{"compound": "CdAlSbTe", "space_group": "Pca2₁", "method": "HSE06, on the structure from r²SCANh", "HSE06 electronic dielectric constant": 8.36}
{"compound": "Y₄Ga₂O₉", "space_group": "P2₁/c", "method": "HSE06, on the structure from r²SCAN", "HSE06 electronic dielectric constant": 3.43}
{"compound": "ThO₂", "space_group": "Fm3̄m", "lab value": "electronic permittivity = 4.7 (295 K, infrared ellipsometry)", "method": "HSE06, on the structure from r²SCAN+rVV10", "HSE06 electronic dielectric constant": 4.27}
{"compound": "BaTi₂O₅", "space_group": "Cmcm", "method": "HSE06, on the structure from r²SCAN", "HSE06 electronic dielectric constant": 4.92}
{"compound": "Cu(IO3)2", "space_group": "P21", "method": "HSE06, on the structure from r²SCAN+U", "HSE06 electronic dielectric constant": 3.90}
{"compound": "monoclinic AlNbO₄", "method": "HSE06, on the structure from r²SCAN", "HSE06 electronic dielectric constant": 3.72}